Task: estimate the DFT-PBEsol result for La2Cl3I3 [P-6].
Answer: softest optical mode frequency at q = 0 (negative if unstable) 64.49 1/cm, relative permittivity εr (electronic contribution, averaged over directions) 5.080, static refractive index n(0) averaged over directions 2.254 and birefringence Δn (ne − no) 0.056

Task: estimate the DFT-r2SCAN result for Y3BiO2S4 [Cm] (remark: doubtful: the cell and its end members may not have kept one structure).
Answer: excess enthalpy over a mechanical mixture of Ibam Bi2OS2 and Ibam Y2OS2 9.640 meV per atom

Task: estimate the SCAN result for MgSbS2Cl [C2/m] (remark: doubtful).
Answer: average electron effective mass 0.43 m_e

Task: estimate the DFT-PBEsol result for Cr3Ge [Pm-3n].
Answer: average volume per atom 11.6 Å³/atom

Q: What does MACE-MPA-0 (machine-learned potential) give for Pd2In3 [P-3m1] (uniaxial strain ε = -2.4% along [0001])?
A: The softest optical mode frequency at q = 0 (negative if unstable) is 77.93 1/cm.

Task: estimate the DFT-PBEsol result for zircon-type LaVO4 (3 GPa) (remark: without LO-TO splitting).
Answer: ω_max(Γ) 888 1/cm
Experimentally, LaVO4 (P21/c) at ambient pressure has a highest zone-centre phonon of 882 cm⁻¹ (single crystal, polarized Raman).

Task: estimate the DFT-r2SCAN result for La8Se3S9 [Pm].
Answer: direction-averaged hole mass mh (harmonic mean) 0.577 m_e, maximum phonon frequency at Γ (simulation cell) 296.9 1/cm and excess enthalpy over a mechanical mixture of Pnma La2S3 and Pnma La2Se3 3.443 meV per atom

Task: estimate the DFT-r2SCAN result for NaO [Cmce] (remark: without LO-TO splitting).
Answer: ω_max(Γ) 862 1/cm
Experimentally, NaO (P-62m) has a highest zone-centre phonon of 794 cm⁻¹ (powder, Raman).